Computed values

Q: What does HSE06@PBE give for Sb4SSeTe4 (Cm)?
A: The theoretical lowest direct bandgap is 0.705 eV.

Q: What does LAK give for LaAg2Sn2 (P4/nmm, No. 129) (remark: doubtful: it includes the strain energy of another functional's geometry)?
A: The enthalpy of formation is -0.29 eV per atom.

Task: estimate the PET-MAD-S 1.6 (machine-learned potential) result for a neutral vacancy on the As sublattice in BaCuAs (P63/mmc, No. 194) (24-atom cell, chemical potentials of the pure elements).
Answer: energy of formation 4.01 eV

Task: estimate the DFT-r2SCAN result for NbW2AlN4 (P3m1).
Answer: theoretical band-gap energy 0.00 eV

Q: What does DFT-HSE06 give for PbAl2ZrO6(10-10) (P-3m1, No. 164) (t_film = 11.9 Å)?
A: The surface energy per unit area is -0.44 J/m^2.

Task: estimate the mBEEF result for a film with its surfaces parallel to the (111) planes of Fr2PtI6 (thickness: approx. 13 Å, indexing: ordered cell).
Answer: VBM depth below vacuum 5.92 eV

Q: What does rMS-RPBEl give for a 2D sheet of PtNiS4 (P2/m, No. 10) (1-layer-thick film)?
A: The EA is 5.19 eV.

Q: What does DFT-r2SCAN give for a neutral vacancy on the Cu sublattice in CsCuCdSe2 (C2/m, No. 12) (30-atom supercell)?
A: The average nearest-neighbor outward relaxation at the defect site is -0.027 Å and the displacement d_max of the most displaced host atom is 0.404 Å.

Q: What does r2SCAN+rVV10 give for V substituting for Zr in K2Ag2ZrTe4 (C222) (1 in 4)?
A: The total spin magnetic moment of the cell is 1 Bohr magnetons and the largest atomic spin magnetic moment is 1.334 Bohr magnetons.

Q: What does DFT-HSE06 give for Cd2ZnS3(10-10) (P63mc, No. 186) (t_film = 3.5 Å)?
A: The theoretical lowest direct bandgap is 3.139 eV.

Task: estimate the DFT-r2SCAN result for TiGeO4 (Pmc21, No. 26).
Answer: lattice parameter along the a axis 3.656 Å, unit-cell edge length b 8.517 Å and unit cell dimension c 4.923 Å

Q: What does DFT-r2SCAN give for PtBiS (P213, No. 198)?
A: The density of states within about 0.4 eV of the Fermi energy is 0.421 states/eV per atom.

Task: estimate the N12 result for a neutral vacancy on the Ni sublattice in Rb2NiF4 (I4/mmm, No. 139) (28-atom supercell).
Answer: theoretical maximum gap around the Fermi energy 3.404 eV

Q: What does SevenNet-0+D3(BJ) (machine-learned potential) give for GaTeSiAs (P3m1, No. 156) (remark: doubtful: it relaxed to a cell whose proportions differ from the given one's by over 8%)?
A: The VRH shear modulus G is 10.04 GPa, the polycrystalline Young's modulus (Hill) is 27.33 GPa, the elastic stiffness coefficient c11 is 73.92 GPa, the elastic stiffness coefficient c12 is 34.95 GPa, the elastic stiffness coefficient c13 is 19.65 GPa and the elastic stiffness coefficient c33 is 32.90 GPa.

Q: What does DFT-PBEsol give for a Rh dopant on a Co site (site 1 of 2) in RuCo4Cu9 (P-6m2, No. 187) (doped with 8.33% rhodium)?
A: The density of states within about 0.4 eV of the Fermi energy is 0.856 states/eV per atom, the near-E_F spin polarization is -43.27 %, the total spin magnetic moment of the cell is 17.21 Bohr magnetons and the largest atomic spin magnetic moment is 1.630 Bohr magnetons.

Task: estimate the DFT-PBEsol result for a neutral Hf vacancy (site 1 of 3) in MgHf3Pd4 (P4/mmm) (32-atom cell, from the pure elements).
Answer: energy of formation 1.65 eV

Q: What does DFT-PBEsol give for the neutral C interstitial in ZrRh6Ge4 (P-6m2, No. 187) (33-atom supercell)?
A: The density of states within about 0.4 eV of the Fermi energy is 0.447 states/eV per atom.

Task: estimate the BEEF-vdW result for HfW2TiO8(0 0 1) (Immm, No. 71) (t_film = 6.9 Å).
Answer: electron work function 5.56 eV

Q: What does DFT-r2SCAN give for CoNi5(0 0 1) (P2/m, No. 10) (t_film = 18.0 Å)?
A: The electron work function is 4.86 eV.

Q: What does r2SCAN+rVV10 give for Pd2Ni2AgIn5(11-20) (P3m1, No. 156) (t_film = 4.4 Å)?
A: The electron work function is 4.46 eV.

Task: estimate the r2SCAN+D3(BJ) result for orthorhombic copper metagermanate.
Answer: lattice parameter along the a axis 8.190 Å, unit-cell edge length b 2.945 Å, unit cell dimension c 4.841 Å, crystallographic density D_x 5.239 g/cc, mean nearest-neighbour distance 1.792 Å and avg. distance from Ge to its 4 NNs 1.764 Å
In the lab, it shows a = 8.475, b = 2.943, c = 4.802 Å (on the paper's own axes) and a density of 5.11 g/cm³.

Task: estimate the DFT-HSE06 result for a neutral vacancy on the Mo sublattice in KFeMo2O8 (P-3, No. 147) (36-atom supercell).
Answer: average nearest-neighbor outward relaxation at the defect site -0.492 Å and displacement d_max of the most displaced host atom 1.939 Å

Q: What does r2SCAN+rVV10 give for HfRhNiZn (I-4m2, No. 119)?
A: The atomic volume is 14.3 Å³/atom.

Task: estimate the DFT-r2SCAN result for a neutral Be vacancy (10-fold site) in Be17Ta2 (R-3m) (38-atom cell).
Answer: average nearest-neighbor outward relaxation at the defect site -0.024 Å and displacement d_max of the most displaced host atom 0.052 Å

Q: What does TM give for a sheet of WMoS2Te2 (Pm) (2 layers) (remark: doubtful)?
A: The VBM depth below vacuum is 5.81 eV.

Q: What does r2SCAN+D3(BJ) give for NbW2S5Te (Cm)?
A: The lattice parameter along the a axis is 12.74 Å, the unit-cell edge length b is 3.296 Å, the unit cell dimension c is 9.977 Å and the lattice parameter β (conventional cell) is 122.0 °.

Q: What does HISS give for PdAl2 (Pnma, No. 62)?
A: The density of states within about 0.4 eV of the Fermi energy is 0.167 states/eV per atom.

Q: What does DFT-HSE06 give for a film with its surfaces parallel to the (10-10) planes of Zr6CuAs2 (thickness: approx. 13 Å, indexing: ordered cell)?
A: The density of states within about 0.2 eV of the Fermi energy is 0.661 states/eV per atom.

Task: estimate the HSE03 result for the (010) surface of WCrO4 (Cmmm) (13.4 Å film) (remark: not the ground state; doubtful: this k-mesh is coarse for a metal).
Answer: electron work function 4.71 eV

Q: What does HSE03 give for a Mn dopant on a Co site in ZrRuCoGa (F-43m, No. 216) (doped with 25% manganese)?
A: The density of states within about 0.4 eV of the Fermi energy is 0.275 states/eV per atom, the near-E_F spin polarization is 43.69 %, the total spin magnetic moment of the cell is 4.058 Bohr magnetons and the largest atomic spin magnetic moment is 3.907 Bohr magnetons.

Q: What does DFT-HSE06 give for SrMn2F6(10-11) (P-31m, No. 162) (t_film = 3.5 Å)?
A: The theoretical band-gap energy is 4.50 eV.

Q: What does HSE03 give for a 2D sheet of HfZrS2Se2 (C2/m, No. 12) (1-layer-thick film)?
A: The theoretical lowest direct bandgap is 1.413 eV and the directionally averaged hole effective mass (harmonic mean) is 0.228 mₑ.